DFT results

hybrid DFT (HSE06) predicts that the (010) facet of SrBiO2Cl (P21/m) (4.2 Å slab) has a computed energy band gap of 4.21 eV. Experimentally, bulk SrBiO2Cl (Cmcm) has a band gap of 3.5 eV (powder).

hybrid DFT (HSE06) gives Be2Sn2PAs3 (C2) a computed energy band gap of 1.39 eV.

DFT (r2SCAN) predicts that the (001) surface of Na2IrO4 (C2/m) (10.4 Å film) has a computed energy band gap of 0.00 eV.

hybrid DFT (HSE06) predicts that a (110) surface slab of MgRu2Al3 (about 9 Å thick, orientation given in the ordered crystal's axes, with gallium in place of the outermost aluminum) has a computed energy band gap of 0.00 eV.

hybrid DFT (HSE06) predicts that the (11-20) surface of Mn4AuC2As (P-6m2) (4.4 Å film) has a computed energy band gap of 0.00 eV.

hybrid DFT (HSE06) gives the (111) facet of Sc2Ni6B (Fm-3m) (4.3 Å slab) a computed energy band gap of 0.00 eV.

r2SCAN+rVV10 predicts that Mn2Co4SnPb (P4/mmm) has a computed energy band gap of 0.00 eV.

DFT (r2SCAN) gives the (10-10) facet of Tl2ZrF6 (P-3m1) (15.8 Å slab) a computed energy band gap of 5.56 eV.

hybrid DFT (HSE06) predicts that a (001) surface slab of Hf2Zn3 (about 8 Å thick, with mercury in place of the outermost zinc) has a computed energy band gap of 0.00 eV.

HISS gives the (010) facet of In2MnZr2S6 (C2/m) (5.4 Å slab) (remark: not the ground state) a computed energy band gap of 0.98 eV.

DFT-LDA gives HfAu8 (I4/mmm) a computed energy band gap of 0.00 eV.

hybrid DFT (HSE06) predicts that the (10-10) surface of Nb4W3Mo2 (P-3m1) (3.9 Å film) has a computed energy band gap of 0.00 eV.

hybrid DFT (HSE06) predicts that Cs2RbK2LiBi2 (R3m) has a computed energy band gap of 0.80 eV.

hybrid DFT (HSE06) gives Fr2Sb2As (Fmmm) a computed energy band gap of 0.77 eV.

hybrid DFT (HSE06) predicts that LiCa2NTe (C2/m) has a computed energy band gap of 1.32 eV.

hybrid DFT (HSE06) gives PtPdV6Si3Ge (Pm) a computed energy band gap of 0.00 eV.

hybrid DFT (HSE06) predicts that Cr3Al4 (I4/mmm) has a computed energy band gap of 0.00 eV.

r2SCAN+D3(BJ) gives an atomically thin sheet of ZrTiSe2Te2 (Pm) (2L) a computed energy band gap of 0.00 eV.

DFT (PBEsol) gives the (100) facet of CaAg2Ge2 (I4/mmm) (6.4 Å slab) a computed energy band gap of 0.00 eV.

hybrid DFT (HSE06) gives Cs4N6BrCl (Cmmm) a computed energy band gap of 5.23 eV.

hybrid DFT (HSE06) gives the (100) facet of Pd2In3 (P4/mbm) (10.9 Å slab) a computed energy band gap of 0.00 eV.

DFT (PBEsol) predicts that the (001) facet of monoclinic wolframite-type cupric tungstate (P2/c) (5.0 Å slab) (remark: not the ground state) has a computed energy band gap of 0.23 eV. Measurements on bulk CuWO4 (P-1) find a band gap of 2.3 eV.

DFT (r2SCAN) gives the (11-20) surface of CsReF6 (R-3) (4.0 Å film) a computed energy band gap of 0.65 eV.

DFT (r2SCAN) predicts that a (101) surface slab of TaAs2 (tantalum diarsenide) (about 10 Å thick, with phosphorus in place of the outermost arsenic) has a computed energy band gap of 0.00 eV.

hybrid DFT (HSE06) gives Rb2SrZn2Se4 (C2/m) a computed energy band gap of 2.62 eV.

TM gives the (001) facet of HfB12 (hafnium dodecaboride) (Fm-3m) (3.7 Å slab) a computed energy band gap of 0.00 eV.

HISS gives SnGe2Te3 (P3m1) a computed energy band gap of 0.69 eV.

HSE03 gives MgLuScB6 (P-6m2) a computed energy band gap of 0.00 eV.

hybrid DFT (HSE06) gives the (11-20) facet of SrNiSi2 (R3m) (5.8 Å slab) a computed energy band gap of 0.00 eV.

HSE06+D3(BJ) predicts that an atomically thin sheet of MgV2Cl6 (C2/m) (layer number N = 1) (remark: not the ground state) has a computed energy band gap of 4.22 eV.

MS-B86bl gives Nb2MoAl2 (P-1) a computed energy band gap of 0.00 eV.

HSE12 predicts that Pt2Ni5Al7 (P2/m) has a computed energy band gap of 0.00 eV.